Computed values

Q: What does PBE give for HgIn (P-6m2, No. 187)?
A: The wavenumber of the lowest-lying optical phonon at the Brillouin zone centre (negative if imaginary) is 32.20 cm⁻¹.

Q: What does r2SCAN give for AgCu3O2 (Cmce, No. 64) (+2% biaxial strain in the (001) plane)?
A: The distance from O to its farthest first-shell neighbor is 1.828 Å and the ε⊥ (normal to the (001) plane) is -3.890 %.

Q: What does r2SCAN give for K2In2Fe2O7 (P-31m, No. 162)?
A: The total magnetic moment per atom is 0.0 μB/atom.

Task: estimate the PBEsol result for Sn2Si2CGe3 (R3m, No. 160) (-3% biaxial strain in the (0001) plane).
Answer: cell volume per atom 20 Å^3/atom

Task: estimate the PET-OMat-S (machine-learned potential) result for Fe3TlTe3 (P63/m) (+2% uniaxial strain along [0001]).
Answer: cell volume per atom 25 Å^3/atom
Experiment gives unstrained Fe3TlTe3 (P63/m) a volume of 22.84 Å³/atom (diffraction).

Q: What does LDA give for CaLa2HfO6 (P2_1/c, No. 14) (remark: doubtful: it includes the strain energy of another functional's geometry)?
A: The heat of formation is -3.8 eV atom⁻¹.

Q: What does PBE+D3(BJ) give for ZrSnTe4 (P2/m, No. 10) (+3% uniaxial strain along [001])?
A: The near-Fermi-level density of states (DOS, window half-width ≈ 0.2 eV) is 0.476 states/eV per atom, the strain-induced change in total energy is 3.868 meV atom⁻¹ and the uniaxial stress (tension positive) is 1.438 GPa.

Q: What does PBEsol give for a 2D slab of ScNbN2Br2 (remark: doubtful)?
A: The IP is 6.9 eV.